DFT results

hybrid DFT (HSE06) predicts that Si5C3 (space group R3m) (uniaxial strain ε = +2% along [0001]) (remark: doubtful: the cell isn't fully relaxed) has a computed energy band gap of 0.00 eV.

hybrid DFT (HSE06) predicts that HgBe3S3Se (space group R3m) (+2% uniaxial strain along [11-20]) has a computed energy band gap of 2.27 eV.

DFT-PBEsol predicts that Rh4SiP (space group R-3m) has a computed energy band gap of 0.00 eV.

N12-SX gives ordered Cd0.5Hg0.5Se0.75Te0.25 (space group P3m1) a computed energy band gap of 0.23 eV.

hybrid DFT (HSE06) gives HgZn2S3 (space group R3m) a computed energy band gap of 1.85 eV.

hybrid DFT (HSE06) gives YSc2InN4 (space group Pmm2) a computed energy band gap of 1.82 eV.

DD-r2SCANH predicts that KTaAs2 (space group I-42d) ((001) in-plane biaxial strain of -0.8%) has a computed energy band gap of 1.04 eV.

HISS predicts that ReGaSi (space group P4/nmm) has a computed energy band gap of 0.88 eV.

HSEsol+SOC predicts that InAu2Sb (space group Pm) (uniaxial strain ε = +0.75% along [010]) (remark: doubtful: it relaxed to a cell whose proportions differ from the given one's by over 8%) has a computed energy band gap of 0.00 eV.

DD-r2SCANH predicts that CsIS2O (space group Cm) has a computed energy band gap of 3.13 eV.

MN12-SX predicts that AsTeCl (space group C2/m) has a computed energy band gap of 1.17 eV.

ωB97X gives Rb2PdF3Cl (space group Amm2) (+2.25% shear strain between [001] and [010]) a computed energy band gap of 9.00 eV.

LDA+U predicts that ordered Mg0.4Zn0.6O (space group R3m) has a computed energy band gap of 1.81 eV. Experimentally, Mg0.4Zn0.6O (alloy, wurtzite, P63mc) has an optical gap of 4.35 eV (film, 298 K, direct-gap plot, excitonic edge, barrier layer, optical transmittance).

HSEsol predicts that WPtRh (space group I4mm) has a computed energy band gap of 0.00 eV.

TPSS predicts that Pb3ZnSTe3 (space group R3m) (on the lattice of Hg3ZnSTe3) has a computed energy band gap of 0.00 eV.

rev-vdW-DF2 gives 3R-molybdenum(IV) selenide (+1.5% axial strain along [11-20] at fixed cross-section) a computed energy band gap of 0.84 eV. Experimentally, MoSe2 (R3m) has an optical gap of 1.54 eV (nanostructure, 1 layer, photoluminescence).

HSEsol predicts that Pd9AlIn2 (space group Immm) has a computed energy band gap of 0.00 eV.

MS1 predicts that CaGaIn5 (space group P4/mmm) has a computed energy band gap of 0.00 eV.

hybrid DFT (HSE06) gives Na2La4Ta2S11O (space group P1) (at 4.5 GPa) a computed energy band gap of 2.10 eV.

hybrid DFT (HSE06) predicts that pseudocubic Si3P4 (space group P-43m) ((110) in-plane biaxial strain of +0.75%) has a computed energy band gap of 1.04 eV.

hybrid DFT (HSE06) gives KGaO2 (space group Pna21) (on the lattice of KAlO2) a computed energy band gap of 5.18 eV.

r2SCAN+D3(BJ) gives BaSeSO6 (space group R3) ((0001) in-plane biaxial strain of +1.6%) a computed energy band gap of 4.31 eV.

optB88-vdW predicts that TaMoCN (space group Pmn21) has a computed energy band gap of 0.00 eV.

hybrid DFT (HSE06) gives SnO2 (space group Pbca) (+1.5% biaxial strain in the (001) plane) a computed energy band gap of 2.45 eV. As measured, unstrained SnO2 (tetragonal, P42/mnm) has a band gap of 3.6 eV.